Computed values

[PET-OMAD-S (machine-learned potential)] GaInN2 (P-4m2): volume = 13.3 A^3/atom
[LAK] zinc telluride: volume = 30.0 A^3/atom [experiment: volume = 28.22 Å³/atom (diffraction)]
[DFT-PBE] AlB2-type niobium diboride: volume = 9.3 A^3/atom
[DFT-PBEsol] AlMoTiW (F-43m): volume = 15.3 A^3/atom
[DFT-PBEsol] 3R-copper gallium oxide, at 2.5 GPa: volume = 10.8 A^3/atom [experiment: CuGaO2 (R-3m) at ambient pressure: volume = 11.32 Å³/atom (diffraction)]
[PET-MAD-S 1.6 (machine-learned potential)] SrIr2 (Fd-3m), +3% biaxial strain in the (001) plane: volume = 19.6 A^3/atom
[DFT-r2SCAN] CdY (Pm-3m): volume = 26.0 A^3/atom [experiment: volume = 25.72 Å³/atom (diffraction)]
[MACE-MPA-0 (machine-learned potential)] α-GeTe (R3m): volume = 28.6 A^3/atom [experiment: GeTe (Fm-3m): volume = 27.16 Å³/atom (diffraction)]